Calculated properties

crystal & symmetry & case & measured & functional & result \\
\hline
intermetallic WRe(110) surface & Fd-3m & - & - & r2SCAN & workfunction 5.01 eV \\
Ti$_{2}$Co$_{2}$NiCuInGa & Pmm2 & - & - & r2SCAN & formation energy per atom -0.36 eV atom⁻¹ \\
intermetallic FeRuPd$_{2}$ & I4/mmm & - & - & r2SCAN & mass density 10.74 g/cm³; energy relative to the most stable decomposition products 213 meV/atom; cohesive energy (E$_{coh}$) 4.70 eV atom⁻¹; DOS at the Fermi level 0.51 per eV per atom \\
γ-Si$_{3}$N$_{4}$ & Fd-3m & compare: structure & formation enthalpy -776 kJ/mol (powder, oxide melt drop solution calorimetry); Si3N4 (P63/m): volume 10.39 Å³/atom (200 K, diffraction) & LDA & volume in the local-density approximation 8.12 Å^3/atom; LDA-calculated formation enthalpy ΔH$_{f}$ at 0 K -1.374 eV atom⁻¹ \\